Calculated properties

[r2SCAN+rVV10] In₂AsSb (P4̄m2, tetragonal) (remark: doubtful: it includes the strain energy of another functional's geometry): E_form = -0.25 eV/atom
[rVV10] WMo₃O₁₂ (Pm, monoclinic), -1.5% strain applied along the [100] axis: largest Mo–ligand distance in the first coordination shell = 2.105 Å, avg. transverse strain εT = 0.490 %
[GGA-PBEsol] Nb₂O₅ (diniobium pentoxide) (Pmmn, orthorhombic): lowest zone-center optical phonon frequency (negative if imaginary) = 37.41 cm^-1
[GGA-PBEsol] Al₄PAs₃ (Pmm2, orthorhombic) (remark: doubtful): average high-frequency dielectric constant = 9.227, mean long-wavelength refractive index = 3.038
[GGA-PBEsol] TaZr₂TiO₈ (C2/m, monoclinic): magnetization M = 0.08 Bohr magnetons per atom
[PET-MAD-S 1.6 (machine-learned potential)] Ba₃ZnP₂S (P4/mmm, tetragonal), at 0.5 gigapascals (remark: without LO-TO splitting): maximum zone-center phonon frequency (no LO-TO splitting) = 415 cm^-1
[GGA-PBEsol] Ta₃AlC₂ MAX phase: DOS within ~0.4 eV of EF = 0.192 states/eV per atom
[LDA] SrTiO₃ (strontium titanium trioxide) (Imma, orthorhombic): volume = 11.5 A^3/atom; vs experimental value: SrTiO3 (Pm-3m): volume 11.85 Å³/atom (diffraction)
[GGA-PBE] CrVBi₂ (P3̄m1, trigonal), biaxial ε∥ = +1.6%, (0001) plane: DOS within ~0.2 eV of EF = 0.847 states/eV per atom, spin polarization near EF = 66.75 %, max. atomic spin moment ms = 3.072 μB
[LDA] wurtzite indium monophosphide: polycrystalline shear wave velocity = 2.624 km/s, θD^el = 300.0 K; vs experimental value: InP (zincblende, F-43m): transverse speed of sound 3.1 km/s (300 K), Debye temperature 321 K (0 K)
[SevenNet-l3i5 (machine-learned potential)] Ti₂Cd (I4/mmm, tetragonal), at 1.5 gigapascals: volume = 18.1 A^3/atom; vs experimental value: Ti2Cd (I4/mmm) at ambient pressure: volume 18.36 Å³/atom (diffraction)
[r²SCAN] ZnAl2Se4 (I-4): volume = 24.2 A^3/atom; vs experimental value: volume 23.58 Å³/atom (diffraction)